Calculated properties

La₃S₄ (I4̄3d)
functional: r2SCAN, at 300 K with vibrations
V/N: 24.4 Å^3/atom
observed: volume = 23.76 Å³/atom (diffraction)

wurtz-stannite CdGeLi₂S₄
functional: hybrid DFT (HSE06)
heat of formation: -0.96 eV/atom

Ni₂O₄Si (Fd3̄m)
functional: r2SCAN0
theoretical min. direct gap: 6.84 eV

tetragonal CsO₂ (I4/mmm)
functional: RPBE
heat of formation: -0.77 eV/atom
observed: formation enthalpy = -286.2 kJ/mol, or -0.9888 eV/atom (single crystal, 298 K)

CdI2-type Br₂Co
functional: DFT (LDA)
heat of formation: -0.23 eV/atom
observed: formation enthalpy = -55 kcal/mol, or -0.795 eV/atom (298 K)

I₄STl₆ (P4/mnc)
functional: DFT (PBE)
V/N: 41.4 Å^3/atom
observed: volume = 36.69 Å³/atom (293 K, diffraction)

As₂BaMn₂ (I4/mmm)
functional: DFT (r2SCAN)
spin magnetic moment μ_S on the manganese atom: 3.94 Bohr magnetons
observed: ordered moment = 3.9 μB (ThCr2Si2 type, for Mn)

chalcopyrite AlCuSe₂
functional: vdW-DF3-opt2
lattice constant a: 5.611 Å
c-axis length: 11.084 Å
observed: a = 5.617, c = 10.92 Å (chalcopyrite, 298 K)

Cs2HfF6 (P-3m1)
functional: LAK
lattice constant a: 6.360 Å
c-axis length: 4.921 Å
observed: a = 6.39, c = 5 Å (diffraction)

MoPt2-type Pt₂V
functional: hybrid DFT (HSE06)
heat of formation: -0.72 eV/atom
observed: formation enthalpy = -111.6 kJ/mol (direct synthesis calorimetry at 1473 K)

Ga₂Ru (Fddd)
functional: DFT (r2SCAN)
heat of formation: -0.44 eV/atom
observed: formation enthalpy = -123 kJ/mol (powder, high-temperature direct synthesis calorimetry)

KTaO3 (Pm-3m)
functional: AM05
second-order elastic constant C33: 447 GPa
second-order elastic constant C44: 99.9 GPa
second-order elastic constant C66: 99.9 GPa
observed: C44 = 99 GPa (cubic perovskite, single crystal, Brillouin scattering)